Computed values

Ti2MnFePt4 intermetallic (Cmmm) was studied in BEEF-vdW, where its average volume per atom equals 15.0 A^3/atom.
As measured, CdSe (P63mc) has a volume of 28.05 Å³/atom (diffraction). Within rSCAN, cadmoselite (cadmium(II) selenide) is found to have an average volume per atom of 29.0 A^3/atom.
W2O2I7Br (P1) was studied in rVV10, where its average volume per atom equals 30.8 A^3/atom.
Within r2SCAN meta-GGA, Ta2Rh2In intermetallic (I4/mmm) is found to have an average volume per atom of 16.9 A^3/atom.
Within GGA-PBEsol, YPdAl2 intermetallic (Cmcm) is found to have an average volume per atom of 18.6 A^3/atom.
NbRuAs (niobium ruthenium arsenide) (F-43m) was studied in r2SCAN meta-GGA, where its average volume per atom equals 17.4 A^3/atom.
Within HSE06 hybrid DFT, In4N2PAs (P3m1) is found to have an average volume per atom of 20.7 A^3/atom.
Within BEEF-vdW, W4Nb7Mo intermetallic (I4/mmm) is found to have an average volume per atom of 17.2 A^3/atom.
Al3NP2 (Imm2) (at 15 GPa) was studied in GGA-PBEsol, where its average volume per atom equals 14.7 A^3/atom.
Ti2P (titanium phosphide) (P-62m) was studied in DFT-LDA, where its average volume per atom equals 14.0 A^3/atom.
TaCuAl4 intermetallic (P4/mmm) was studied in GGA-PBEsol, where its average volume per atom equals 17.6 A^3/atom.
ordered Mg0.75Cd0.25 (Fm-3m) was studied in HSE06 hybrid DFT, where its average volume per atom equals 22.0 A^3/atom.